{"compound": "Ge2Si", "space_group": "Imma, no. 74", "system": "+2.25% shear, axes [001] and [100]", "method": "rev-vdW-DF2", "calculated smallest valence-to-conduction band gap at the same k-point [eV]": 0.381}
{"compound": "O6PbSrZr2", "space_group": "Pmm2, no. 25", "system": "at 2.5 gigapascals", "method": "PBE", "first-shell Sr bond distance (max.) [Å]": 2.834, "relative change in volume ΔV/V0 [%]": -1.952}
{"compound": "AuBiFN", "space_group": "P3m1, no. 156", "method": "r²SCAN+D4", "near-Fermi-level density of states (DOS, window half-width ≈ 0.2 eV) [states/eV per atom]": 0.385, "mean Fermi speed [10⁵ m/s]": 6.371}
{"compound": "AsSe3Tl3", "space_group": "R3m, no. 160", "method": "r2SCAN", "mean atomic volume [Å³/atom]": 30.1, "measured": "volume = 28.50 Å³/atom (diffraction)"}
{"compound": "Li2MgO4Zr", "space_group": "I-4m2, no. 119", "system": "+1.6% uniaxial deformation along [001]", "method": "PBEsol", "calculated Eg [eV]": 3.12}
{"compound": "BN", "space_group": "P63/mmc", "system": "+1% biaxial strain in the (0001) plane", "method": "rVV10", "strain-induced change in total energy [meV/atom]": 5.840, "direction-averaged in-plane stress σip (positive for tension) [GPa]": 9.966}
{"compound": "Li2O2Pd", "space_group": "Immm, no. 71", "system": "-0.75% uniaxial deformation along [010]", "method": "PBEsol", "frequency of the lowest Γ-point optical mode (negative values denote imaginary frequencies) [cm-1]": 219.5, "mean electronic dielectric constant ε∞": 5.491}
{"compound": "Cu3Au-type Pt3Sn", "method": "MACE-MPA-0 (machine-learned potential)", "vL (polycrystal) [km/s]": 3.942, "vt (polycrystal) [km/s]": 1.690, "elastic-constant Debye temperature TD [K]": 222.4}
{"compound": "ordered K0.5Li0.5NbO3", "space_group": "R3m, no. 160", "system": "(0001) plane strained biaxially by -1.6%", "method": "r2SCAN", "calculated smallest valence-to-conduction band gap at the same k-point [eV]": 2.543}
{"compound": "SiTi", "space_group": "Cmmm, no. 65", "method": "PBEsol", "first-shell Ti bond distance (max.) [Å]": 2.795}
{"compound": "ordered Mg0.25Cd0.25Hg0.5Te", "space_group": "Pmm2, no. 25", "method": "PBE", "ΔHf [eV/atom]": -0.43}
{"compound": "Hf3O", "space_group": "R-3c, no. 167", "method": "PBE", "remark": "doubtful", "c [Å]": 15.40}
{"compound": "AlGa2GdO6", "space_group": "Cm, no. 8", "method": "MACE-MPA-0 (machine-learned potential)", "B0 [GPa]": 123}
{"compound": "SSeZr", "space_group": "P3m1, no. 156", "method": "PBE+D3(BJ)", "D_calc [g/cc]": 4.805, "average nearest-neighbour interatomic distance [Å]": 2.618, "unit cell dimension a [Å]": 3.683, "c [Å]": 11.90, "average Zr-site bond length (6 nearest neighbors) [Å]": 2.618}
{"compound": "FeNbS4", "space_group": "P2/m, no. 10", "system": "at 3 gigapascals", "method": "LDA", "magnetic moment [μ_B/atom]": 0.13}
{"compound": "NW", "space_group": "P6_3/mmc, no. 194", "system": "+3% biaxial strain parallel to (0001), zero out-of-plane strain", "method": "PBEsol", "near-Fermi-level density of states (DOS, window half-width ≈ 0.2 eV) [states/eV per atom]": 0.340, "strain-induced change in total energy [meV/atom]": 48.94, "direction-averaged in-plane stress σip (positive for tension) [GPa]": 24.48}
{"compound": "AgAl4", "space_group": "P-6m2, no. 187", "method": "SevenNet-l3i5 (machine-learned potential)", "ΔHf [eV/atom]": -0.01}
{"compound": "O5Ta2", "space_group": "Cm, no. 8", "method": "r2SCAN", "shortest distance between tantalum and a neighbouring atom [Å]": 1.861}
{"compound": "hcp Ru", "system": "(0001) plane strained biaxially by +0.75%", "method": "PET-MAD-S 1.6 (machine-learned potential)", "remark": "without LO-TO splitting", "ω_max(Γ) [cm-1]": 230}
{"compound": "ZB AsGa", "system": "+1% uniaxial deformation along [110]", "method": "RPBE", "strain-induced change in total energy [meV/atom]": 2.184, "tension-positive uniaxial stress [GPa]": 0.922}
{"compound": "ordered InTe0.5Se0.25S0.25", "space_group": "I-4m2, no. 119", "method": "PBE+D3(BJ)", "near-Fermi-level density of states (DOS, window half-width ≈ 0.2 eV) [states/eV per atom]": 0.420}
{"compound": "2H-Si", "system": "(10-10) plane strained biaxially by +0.5%", "method": "PBE", "remark": "without LO-TO splitting", "ω_max(Γ) [cm-1]": 495, "measured": "unstrained Si (4-layer polytype, P63/mmc): highest zone-centre phonon = 516 cm⁻¹ (powder, Raman at room temperature)"}
{"compound": "ordered Cd0.25Zn0.75Se0.5Te0.5", "space_group": "Pm, no. 6", "system": "at 1 gigapascals", "method": "HSE06@PBE", "calculated smallest valence-to-conduction band gap at the same k-point [eV]": 1.480}
{"compound": "ordered Hg0.375Zn0.625S", "space_group": "P3m1, no. 156", "method": "Stillinger-Weber (force field)", "remark": "without LO-TO splitting", "ω_max(Γ) [cm-1]": 455}